First-principles data

We ran r2SCAN+D3(BJ) on HRhS<sub>2</sub> in Pmn2<sub>1</sub> ((010) biaxial strain, ε = +1%) and found that its lowest optical phonon at the zone centre (negative if imaginary) is 98.15 cm⁻¹.
When ScHfC<sub>2</sub> in P6<sub>3</sub>/mmc is calculated with r²SCAN, the density is 8.124 g/cm³, the mean distance to the nearest neighbour is 2.316 Å, the lattice constant a is 3.324 Å, the lattice constant c is 10.58 Å and the mean distance from the C site to its 6 nearest neighbours is 2.330 Å.
We ran HSE06 on CsFeF<sub>6</sub> in R-3m and found that its largest spin moment on one atom is 2.624 μB.
When CsLiGa<sub>2</sub>S<sub>4</sub> in I-4 is calculated with r²SCAN, the mean electron effective mass is 0.37 electron masses.
We ran PBEsol+DMFT on FePtNi10 in C2/m and found that its largest lasting moment of a d shell in the paramagnet is 2.768 μB and its largest instantaneous moment of a d shell is 2.932 μB.
We ran PET-OMAD-S (machine-learned potential) on hcp elemental iron and found that its volume is 9.8 Å³ per atom. In experiments on Fe (Im-3m), the volume is 11.70 Å³/atom (8 K, diffraction).
We ran r²SCAN on Nb<sub>3</sub>Rh in Pm-3n ((001) biaxial strain, ε<sub>∥</sub> = +1.5%, ε<sub>⊥</sub> = 0) and found that its density of states within about 0.2 eV of the Fermi level is 0.653 states/eV per atom, its energy relative to the unstrained cell is 11.85 meV/atom and its mean in-plane stress, positive in tension is 7.189 GPa.
We ran PBEsol on MgZn5Se6 in P3m1 and found that its lowest optical phonon at the zone centre (negative if imaginary) is 28.04 cm⁻¹, its mean electronic relative permittivity is 6.811, its long-wavelength refractive index (mean over directions) is 2.610 and its birefringence (extraordinary less ordinary index) is -0.011.